First-principles data

formula  symmetry  system  functional  remark  result  observed
Li3Ge  Fm-3m  -  PET-MAD-S 1.6 (machine-learned potential)  -  compression modulus 33 GPa  -
orthorhombic PtPdSi₂  Pmn2₁  -  LDA  -  mean density of states in a window of roughly ±0.2 eV centred on E_F 0.268 states/eV per atom  -
EuSrO2  P2/m  -  HSE06  -  net magnetization 1.75 Bohr magnetons per atom  -
orthorhombic VCr₂O₆  Cmmm  -  PBEsol  -  crystal density 4.902 g/cm^3; average nearest-neighbor distance 1.883 angstrom; a 6.273 angstrom; lattice constant b 6.318 angstrom; unit cell dimension c 8.579 angstrom  -
tetragonal LuAlN₂  P4/mmm  lattice fixed to that of ScAlN₂  PBE  -  second-order elastic constant C33 580.8 GPa; second-order elastic constant C44 189.5 GPa  -
monoclinic LaCuSTe  P2₁/c  (010) in-plane biaxial strain of -0.75%  HSEsol  -  computed VBM–CBM gap 1.01 eV  -
tetragonal RbInS₂  I4/mcm  -  r2SCAN  -  crystal density 3.966 g/cm^3; average nearest-neighbor distance 2.726 angstrom; a 8.075 angstrom; unit cell dimension c 6.792 angstrom; mean Rb-site bond distance (CN = 10) 3.458 angstrom  -
trigonal Mo₂SSe₃  P-3m1  (0001) biaxial strain, ε_∥ = +1.5%, ε_⊥ = 0  LDA  -  CBM effective mass 0.65 m_0  -
trigonal cadmium monosulfide (CdS)  P3₂21  -  rev-vdW-DF2  -  crystal density 5.680 g/cm^3; unit cell dimension c 9.512 angstrom  CdS (hexagonal, P63mc): density = 4.82 g/cm³ (298 K)
cubic cesium calcium tribromide  -  at 1.5 gigapascals  CHGNet 0.3.0 (machine-learned potential)  -  volume per atom 36.1 Å^3/atom  -
rutile-type beryllium difluoride  P4₂/mnm  -  PBE  -  mean electronic dielectric constant ε_∞ 2.313; mean long-wavelength refractive index 1.521; n_e − n_o 0.017  BeF2 (amorphous): refractive index = 1.275 (visible light, printed wavelength doubtful)
monoclinic ScCu₄In₃O₈  C2/m  (001) biaxial strain, ε_∥ = +1.6%, ε_⊥ = 0  PBE  -  average nearest-neighbor distance 1.966 angstrom; minimum distance from Sc to its nearest neighbors 2.156 angstrom; longest Sc–X distance (X = first-shell neighbor) 2.177 angstrom  -
orthorhombic Nb₂OC  Imm2  -  SevenNet-0 (machine-learned potential)  -  volume per atom 11.5 Å^3/atom  -
cubic dirubidium hexafluoromanganate (Rb₂MnF₆)  Fm-3m  (111) in-plane biaxial strain of -1.6%  PBEsol  -  net magnetization 0.33 Bohr magnetons per atom  -
orthorhombic TiNbSi₂  Immm  (001) biaxial strain, ε_∥ = +1%, ε_⊥ = 0  PBE  -  mean density of states in a window of roughly ±0.2 eV centred on E_F 0.484 states/eV per atom; ⟨v_F⟩ 5.319 10⁵ m/s; energy relative to the unstrained structure 2.866 meV/atom; average in-plane normal stress (+ tensile, − compressive) 2.901 GPa  -
W2Se3Te  P3m1  P3m1 order with 24% unlike pairs  PET-MAD-S 1.6 (machine-learned potential)  doubtful: it includes the strain energy of another functional's geometry  total energy with respect to the P3m1 configuration with 6% unlike-atom pairs -0.196 meV/atom  -
hexagonal K₆HgTe₄  P6₃mc  -  PET-MAD-S 1.6 (machine-learned potential)  -  G_H 6.81 GPa; Hill-averaged Young's modulus 17.75 GPa; second-order elastic constant C11 29.56 GPa; second-order elastic constant C12 14.48 GPa; second-order elastic constant C13 11.24 GPa; second-order elastic constant C33 14.53 GPa  -
hexagonal Li₈GeO₆  P6₃cm  -  PET-MAD-S 1.6 (machine-learned potential)  -  compression modulus 81 GPa  -
trigonal NbTi₂O₆  P-3m1  -  PBE  -  net magnetization 0.11 Bohr magnetons per atom  -
AgNiCuAl  P4mm  -  PBEsol  doubtful  ⟨v_F⟩ 6.609 10⁵ m/s  -
rorisite (CaFCl)  -  -  PBEsol  without LO-TO splitting  highest phonon wavenumber at q = 0 (without LO–TO splitting) 339 1/cm  -
tetragonal Cd₂HgS₃  I-4m2  -  PBEsol  -  a 4.144 angstrom; unit cell dimension c 17.50 angstrom; crystal density 5.765 g/cm^3; average nearest-neighbor distance 2.530 angstrom  -
tetragonal Ga₄P₃As  P-4m2  (001) in-plane biaxial strain of -0.8%  LDA  -  (001) out-of-plane strain 0.702 %  -
tetragonal monostrontium ruthenate (SrRuO₃)  I4/mcm  -  AM05  -  net magnetization 0.31 Bohr magnetons per atom  SrRuO3 (orthorhombic perovskite, Pnma): saturation moment per atom = 0.32 μB (single crystal, magnetization)
HfZr2Se6  C2/m  +1.6% uniaxial strain along [100]  PBE+D3(BJ)  -  longest Hf–X distance (X = first-shell neighbor) 2.677 angstrom; mean transverse strain ε_trans -0.278 %  -
cuprite red copper oxide  -  -  PBE+U  -  G_H 5.24 GPa; Hill-averaged Young's modulus 15.44 GPa; second-order elastic constant C11 106.2 GPa; second-order elastic constant C12 94.52 GPa; second-order elastic constant C44 4.85 GPa  shear modulus = 10.35 GPa (cuprite), Young's modulus = 30.12 GPa, C11 = 116.5 GPa (pulse-echo), C12 = 105 GPa, C44 = 10.9 GPa (4 K, ultrasonic pulse echo)
tetragonal Ba₂VNbO₆  P4/mmm  uniaxially strained by +0.75% along [001]  MACE-MPA-0 (machine-learned potential)  -  volume per atom 14.1 Å^3/atom  -
monoclinic diantimony triselenide (Sb₂Se₃)  C2/c  at 2 gigapascals  HSE06  -  computed VBM–CBM gap 0.54 eV  Sb2Se3 (orthorhombic, Pnma) at ambient pressure: band gap = 1.2 eV
trigonal Au₅Ag₆In₃  P3m1  (0001) in-plane biaxial strain of -2.25%  PBEsol  doubtful  mean density of states in a window of roughly ±0.4 eV centred on E_F 0.267 states/eV per atom; energy relative to the unstrained structure 8.926 meV/atom  -
rhombohedral V₂Mo₂O₁₁  R-3m  uniaxially strained by -0.5% along [0001]  r2SCAN+D3(BJ)-ATM  -  CBM effective mass 0.70 m_0  -
indium monophosphide (InP)  -  (001) in-plane biaxial strain of +1.2%  GW (G0W0 from LDA)  -  computed minimum direct band gap 1.098 eV  unstrained InP (sphalerite, F-43m): band gap = 1.35 eV (at Γ)
CrGeTe3  -  sheet, +2.4% biaxial strain in its plane  HSEsol  -  maximum site-projected spin moment 3.320 μB  -